crystal & space group & functional & volume per atom [Å^3/atom] & expt. \\
\hline
CuMgPdF₆ & P4₂nm, no. 102 & r2SCAN+U & 12.0 & - \\
LaNi₃ & R3̄m, no. 166 & r2SCAN & 17.1 & - \\
Pr₃Cu₃Sb₄ & I4̄3d, no. 220 & r2SCAN & 23.6 & - \\
Ta₄V₂Si₅ & Ibam, no. 72 & r2SCAN & 14.4 & - \\
C5H12N2S & C2/c & r2SCAN+rVV10 & 8.5 & volume 8.94 Å³/atom (100 K, diffraction) \\
Rb8Br5Cl3 & R-3m & r2SCAN+rVV10 & 38.2 & - \\
Zr₅Si₃B & P6₃/mcm, no. 193 & r2SCAN & 17.5 & - \\
K₂MnPo₂ & Ibam, no. 72 & r2SCAN+rVV10 & 37.9 & - \\
LiMgHgBi & F4̄3m, no. 216 & r2SCAN & 22.9 & - \\
PrFeGe3 & I4mm & r2SCAN & 18.9 & - \\
CuGaBrCl3 & P1 & r2SCAN+rVV10 & 24.7 & - \\
BaCu(SO₄)₂ & P1̄, no. 2 & r2SCAN+U & 12.7 & - \\
Rb3Nd2AcS6 & C2/m & r2SCAN+rVV10 & 30.2 & - \\
Na₃AuIn₃O₈ & C2/m, no. 12 & r2SCAN & 13.1 & - \\
Er₂ReC₂ & Pnma, no. 62 & r2SCAN & 16.0 & - \\
SrCe₄S₈ & C2/m, no. 12 & r2SCAN+rVV10 & 30.8 & - \\
SrCoAgP & P4/nmm, no. 129 & r2SCAN & 20.1 & - \\
Ba₂PbYCu₃O₇ & Cm, no. 8 & r2SCAN & 14.9 & - \\
Mg₆NiRh₂ & P4₂/mnm, no. 136 & r2SCAN & 16.5 & - \\
Cs₂AmO₄ & I4/mmm, no. 139 & r2SCAN & 20.4 & - \\
Y₂MgGeC & P4/mmm, no. 123 & r2SCAN & 20.2 & - \\
Ca3NiAg & P21/m & r2SCAN & 26.9 & - \\
Y₃Cu₄Zn₂ & Amm2, no. 38 & r2SCAN & 18.2 & - \\
K₃Y₂TiS₆ & C2/m, no. 12 & r2SCAN & 24.5 & - \\